Simulation summary

With DD-RSH-CAM, we obtain for Sn2ZrF8 (C2/m) (-1.2% biaxial strain in the (001) plane) a computed direct band gap of 6.789 eV.
Calculations on Ag2GeTe2S (Cmc21) with B1WC yield a computed direct band gap of 0.955 eV.
Calculations on ScY3O6 (R-3, No. 148) (-1% [11-20] uniaxial strain) with PBEsol yield a computed direct band gap of 4.561 eV.
Calculations on Ag2PbS2 (P-3m1, No. 164) with M08-SO yield a computed direct band gap of 3.020 eV.
With r2SCAN, we obtain for B4PAs2Sb (Pmm2, No. 25) a computed direct band gap of 0.795 eV.
With HSE06, we obtain for Sn3TeSe8 (R-3m, No. 166) (remark: doubtful) a computed direct band gap of 1.187 eV.
With DD-RSH-CAM, we obtain for zinc-blende ZnS (F-43m) (+1.6% biaxial strain in the (110) plane, other dimensions held) a computed direct band gap of 3.823 eV. Experiment gives unstrained ZnS (sphalerite, F-43m) a band gap of 3.6 eV (at Γ).
Calculations on ordered GaP0.4As0.4Sb0.2 (R3m, No. 160) (+1% (10-10) biaxial strain, out-of-plane dimension fixed) with HSE06 yield a computed direct band gap of 0.359 eV, an E_strained − E_unstrained of 2.569 meV/atom and a direction-averaged in-plane stress σip (positive for tension) of 1.783 GPa.
With RS-DDH, we obtain for SnGaLiS4 (I-4, No. 82) a computed direct band gap of 3.751 eV.
With evGW0@PBEsol, we obtain for Zr3S4Se2 (P3m1, No. 156) a computed direct band gap of 2.174 eV.
Calculations on La2LuAlO6 (R-3) with HSE06 yield a computed direct band gap of 6.223 eV.
Calculations on h-BN (P63/mmc) (-0.75% uniaxial strain along [1-100]) with TASK yield a computed direct band gap of 6.321 eV. When BN (hexagonal (h-BN), P63/mmc) is measured, the smallest direct gap is 6.45 eV (film, doped, 300 K, photocurrent excitation spectroscopy).
Calculations on InGaN2 (I-42d) with HSE06 yield a computed direct band gap of 1.504 eV. In the lab, In0.5Ga0.5N (alloy, wurtzite, P63mc) shows a band gap of 1.75 eV (film, 295 K, optical absorption).
With HSE06, we obtain for Al2GaP3 (P3m1, No. 156) (-3.6% biaxial strain parallel to (0001)) a computed direct band gap of 3.317 eV.
Calculations on GeIBr (C2/m, No. 12) with r²SCAN+rVV10 yield a computed direct band gap of 2.294 eV.
With vdW-DF2, we obtain for SrLiNaSiO4 (I-4, No. 82) a computed direct band gap of 4.729 eV.
With BEEF-vdW, we obtain for AlBiO2S (P4mm, No. 99) a computed direct band gap of 3.181 eV.
With HSE06, we obtain for TiSi4C5 (I-4) a computed direct band gap of 2.740 eV.
With LDA, we obtain for IrLiTe2 (P63/mmc, No. 194) a computed direct band gap of 0.553 eV.
Calculations on AcCsF4 (P4/mmm, No. 123) with PBEsol+SOC yield a computed direct band gap of 6.186 eV.
Calculations on CaAlPO (P63mc) (on the lattice of CaAlAsO) with PBEsol yield a computed direct band gap of 2.849 eV.
With HSE06, we obtain for cadmium orthosilicate (Cd2SiO4) (I4/mmm, No. 139) a computed direct band gap of 3.715 eV.
With sX-LDA, we obtain for CuLaSeTe (R-3m, No. 166) a computed direct band gap of 1.507 eV.
Calculations on Sr3SnO4 (Amm2) with evGW0@r²SCAN yield a computed direct band gap of 3.511 eV.
Calculations on GaKGeS4 (I-4, No. 82) (constrained to the KGaSnS4 lattice) with DD-RSH-CAM yield a computed direct band gap of 4.629 eV.
With rMS-RPBEl, we obtain for AgInTe2 (I-42d) a computed direct band gap of 0.202 eV. As measured, AgInTe2 (I-42d) has a smallest direct gap of 1.12 eV (300 K, absorption).
Calculations on ordered Mg0.5Cd0.25Zn0.25O (I-42m, No. 121) (+2.4% biaxial strain parallel to (001)) with r2SCAN yield a computed direct band gap of 1.918 eV.
With PBEsol, we obtain for ordered Sn0.25Si0.75O2 (C2/m, No. 12) (constrained to the GeSi3O8 lattice) a computed direct band gap of 4.372 eV.
With DD-RSH-CAM, we obtain for GaNbO4 (F-43m) (on the lattice of AlNbO4) a computed direct band gap of 9.478 eV.
Calculations on Ga2InBAs4 (R3m, No. 160) (-0.8% biaxial strain parallel to (0001)) with HISS (remark: doubtful) yield a computed direct band gap of 0.442 eV.
With HSE06, we obtain for GeCO2Cl (C2/m, No. 12) (constrained to the PbCO2Cl lattice) a computed direct band gap of 3.691 eV.
With HSE06, we obtain for HgNaSbS4 (I-4, No. 82) a computed direct band gap of 2.754 eV.